Computed values

[rVV10] C4H9NO2Te (P-1): formation energy from the elements = -0.37 eV/atom
[PBEsol] CoPt2Ni9 (P-3m1), +0.5% biaxial strain in the (0001) plane: mean atomic volume = 11.4 Å3/atom
[r2SCAN] Ba3Mn2O3S4 (P63): formation energy from the elements = -2.06 eV/atom
[r2SCAN+rVV10] KTaF6 (R-3m): calculated band gap = 7.01 eV
[LDA] IF5 (Cmc21) (remark: doubtful): electron effective mass = 1.74 mₑ
[r2SCAN+D3(BJ)] InAlSe3 (Cmc21): mean atomic volume = 25.6 Å3/atom
[HSE06] AlNb2Mo (Fm-3m): calculated band gap = 0.00 eV
[PBEsol] ZnO (P3m1): calculated lowest direct band-gap energy E_dir = 0.612 eV; vs measured: ZnO (wurtzite, P63mc): band gap 3.4 eV (300 K)
[PBEsol] Sc2Co2Al (Immm): Debye characteristic temperature from elastic data = 386.1 K
[WC] zinc-blende TiC (F-43m): mean atomic volume = 12.9 Å3/atom; vs measured: TiC (Fm-3m): volume 10.13 Å³/atom (diffraction)
[r2SCAN] Ba3ZnAs2O (P4/mmm), pressurized to 0.5 GPa: calculated band gap = 0.69 eV
[r2SCAN] BaAlTe2F (P4/mmm), with the lattice vectors of BaScTe2F: average nearest-neighbor distance = 2.724 Å, avg. NN distance at the Al site (2 neighbors) = 2.107 Å
[PBEsol] Ta2WSiC4 (P3m1), under biaxial strain of +2.25% in the (0001) plane, other dimensions fixed: electronic density of states near the Fermi level (within about 0.2 eV) = 0.512 states/eV per atom, energy relative to the unstrained structure = 16.77 meV/atom, average in-plane stress (σxx + σyy)/2 (tensile > 0) = 9.604 GPa
[PET-OMat-S (machine-learned potential)] Ti6Al3C2N (P6322), biaxial ε∥ = -1.5%, (0001) plane: energy relative to the unstrained structure = 6.430 meV/atom, average in-plane stress (σxx + σyy)/2 (tensile > 0) = -5.174 GPa
[rev-vdW-DF2] InAs (P-6m2): electronic density of states near the Fermi level (within about 0.2 eV) = 0.550 states/eV per atom
[rVV10] Sn4Te3SeH4I4 (R3m): lowest zone-center optical phonon frequency (negative if imaginary) = -101.2 cm⁻¹
[PBEsol] Fe4N3 (I4/mmm), spin-unpolarized: mean atomic volume = 8.1 Å3/atom
[PBEsol] Ag7Cd (Fmmm), with the lattice vectors of Ag7In: bulk modulus K = 106 GPa
[MACE-MPA-0 (machine-learned potential)] Fe2AsTe (P63/mmc): Hill-averaged shear modulus GH = 19.07 GPa, Hill Young's modulus EH = 50.20 GPa, C11 = 98.95 GPa, C12 = 64.61 GPa, C13 = 33.02 GPa, C33 = 36.18 GPa
[r2SCAN] Li3PO4 (P-43m): formation energy from the elements = -2.60 eV/atom; vs measured: Li3PO4 (phase not stated): formation enthalpy -2095.8 kJ/mol (298.15 K)
[r2SCAN] ordered Cu2Zn0.5Hg0.5SnSe3Te (Cm), under uniaxial strain of +1.5% in the [010] direction: energy relative to the unstrained structure = 0.966 meV/atom, σ_uniaxial (tensile > 0) = 0.824 GPa
[SCAN] Ir8Ni (I4/mmm), biaxial ε∥ = +2%, (110) plane: calculated band gap = 0.00 eV
[BEEF-vdW] Rb3NbO4 (I-42m): C13 = 23.81 GPa, C33 = 32.53 GPa, C44 = 9.62 GPa, ν (Hill average) = 0.373, longitudinal sound speed in the polycrystalline material = 3.317 km s⁻¹, vt (polycrystal) = 1.494 km s⁻¹
[r2SCAN+D3(BJ)] ordered Ta0.25Nb0.75S2 (Imm2): longest center-to-vertex distance in the S coordination polyhedron = 2.491 Å
[SevenNet-l3i5 (machine-learned potential)] Ba2PbRu3O9 (R-3m): bulk modulus K = 111 GPa
[LDA (VWN)] HfPd5Al4 (P4/mmm): electronic density of states near the Fermi level (within about 0.2 eV) = 0.506 states/eV per atom
[PET-OMAD-S (machine-learned potential)] Ca3Cu2Zn2P4 (P-3m1): formation energy from the elements = -0.82 eV/atom
[HSE06] UCo2Ni2In (P-4m2): calculated band gap = 0.00 eV
[HSE06+D3] C28H12F4N4O2S2 (P-1): a-axis length = 7.101 Å, cell parameter along the b axis = 7.913 Å, unit-cell edge length c = 11.57 Å, ρ_calc = 1.620 g/cm^3, average nearest-neighbor distance = 1.236 Å, shortest center-to-vertex distance in the F coordination polyhedron = 1.327 Å; vs measured: a = 7.971, b = 11.72, c = 7.066 Å (single crystal, 298 K, single-crystal X-ray diffraction, on the paper's own axes)
[PET-OMat-S (machine-learned potential)] La2NiSb (Pnma): mean atomic volume = 27.9 Å3/atom
[HSE06] NiZnC6N6 (Fm-3m): mean atomic volume = 19.5 Å3/atom
[PBEsol] Lu3O (P63/mcm), with the lattice vectors of Sc3O: electronic density of states near the Fermi level (within about 0.2 eV) = 0.807 states/eV per atom, Hill-averaged shear modulus GH = 67.50 GPa, Hill Young's modulus EH = 172.1 GPa, C11 = 223.3 GPa, C12 = 96.25 GPa, C13 = 73.74 GPa